Calculated properties

1. rocksalt lithium bromide (space group Fm-3m): GGA-PBE bulk modulus 26 GPa [experimental value: bulk modulus 23.52 GPa (NaCl structure, ultrasonic)]
2. TaRe (space group P4/nmm): LDA density of states within about 0.2 eV of the Fermi level 0.651 states/eV per atom, mean Fermi velocity 3.947 10⁵ m/s
3. cubic antiperovskite Na₃OCl, biaxially strained by +1% in the (001) plane: HSE06@PBE computed smallest direct gap 3.662 eV
4. Zn₂TeSe (space group P-4m2): r²SCAN (remark: doubtful: it includes the strain energy of another functional's geometry) energy of mixing from ZnSe and ZnTe in the F-43m structure 24.41 meV/atom
5. EuGe2-type calcium disilicide: WC (remark: doubtful: it includes the strain energy of another functional's geometry) energy of formation -0.41 eV per atom [experimental value: CaSi2 (6-layer polytype, R-3m): formation enthalpy -113.4 kJ/mol, or -0.3918 eV/atom (powder, 298 K, Knudsen effusion mass spectrometry and microbalance)]
6. brucite MgH₂O₂, at 6 GPa: r2SCAN+D3(BJ) lattice constant a 3.062 Å, lattice constant c 4.391 Å, density 2.717 g/cm³, mean distance to the nearest neighbour 1.180 Å, shortest distance from Mg to its first shell of neighbours 2.048 Å, longest distance from Mg to its first shell of neighbours 2.048 Å [experimental value: MgH2O2 (brucite, P-3m1) at ambient pressure: a = 3.147, c = 4.769 Å, density 2.34 g/cm³]
7. sphalerite (zinc sulfide), biaxially strained by +1.6% in the (001) plane: r2SCAN+D3(BJ) mean electron mass 0.20 electron masses [experimental value: unstrained ZnS (cubic, F-43m): electron mass 0.34 m_e]
8. Pb₃CdTe₄ (space group R-3m): GGA-PBEsol (remark: doubtful) static permittivity 121.6